Calculated properties

Calculations on AsCu3S4 in P-43m (-0.8% biaxial strain in the (001) plane) with DFT-PBEsol yield a density of states N(E) averaged over approximately EF ± 0.2 eV of 0.302 states/eV per atom, a strain energy Es of 0.617 meV atom⁻¹ and a mean biaxial stress (tension positive) of -0.668 GPa.
Calculations on Zr3S3Se2Te in P3m1 (+0.8% biaxial strain in the (0001) plane) with r²SCAN+D3(BJ) yield an out-of-plane strain normal to (0001) of -0.429 %.
With r²SCAN+D3(BJ), we obtain for C10H34N4Na2O22P4 in P-1 (remark: doubtful) an a of 6.548 angstrom. When it is measured, a = 6.666, b = 6.676, c = 15.571 Å (193 K, X-ray diffraction, on the paper's own axes).
With PET-OMAD-S (machine-learned potential), we obtain for Br5ClRb2Ti in I4mm a Hill shear modulus of 7.34 GPa, an E_VRH of 18.72 GPa, a C11 of 24.83 GPa, a C12 of 6.12 GPa, a C13 of 10.53 GPa and a C33 of 20.73 GPa.